palladium silicide (PdSi2) (Fm-3m); PET-OMAD-S (machine-learned potential); mean atomic volume: 16 Å3/atom
SbP5 (Cm); PET-MAD-S 1.6+D3(BJ) (machine-learned potential); mean atomic volume: 21 Å3/atom
TaAl2 intermetallic (Pmmn); optPBE-vdW; mean atomic volume: 17 Å3/atom
MoN (P63/mmc), +2.4% biaxial strain in the (11-20) plane; HSE06 hybrid DFT; mean atomic volume: 10 Å3/atom [experimental value: unstrained MoN (P63mc): volume 10.01 Å³/atom (diffraction)]
ordered Ga0.75Al0.25P0.5As0.5 (Fmm2); DFT-LDA; mean atomic volume: 21 Å3/atom
cobalt zirconium fluoride (CoZrF6) (R-3), at 3 gigapascals; SevenNet-0 (machine-learned potential); mean atomic volume: 13 Å3/atom [experimental value: CoZrF6 (Fm-3m) at ambient pressure: volume 15.93 Å³/atom (diffraction)]
MnCo2Ge (Fm-3m), -4.5% biaxial strain in the (001) plane; r²SCAN+rVV10; mean atomic volume: 11 Å3/atom
LaIBr2 (Cmc2_1); HSE06+D3(BJ); mean atomic volume: 33 Å3/atom
BaSiN2 (I-42d); DFT (PBEsol); mean atomic volume: 14 Å3/atom [experimental value: BaSiN2 (Cmce): volume 15.09 Å³/atom (150 K, diffraction)]
Li3PS4 (P-43m); B1WC; mean atomic volume: 27 Å3/atom
GaSbSSe3 (P1); r2SCAN meta-GGA; mean atomic volume: 29 Å3/atom
ordered MgSe0.25Te0.75 (R3m); DFT (PBEsol); mean atomic volume: 31 Å3/atom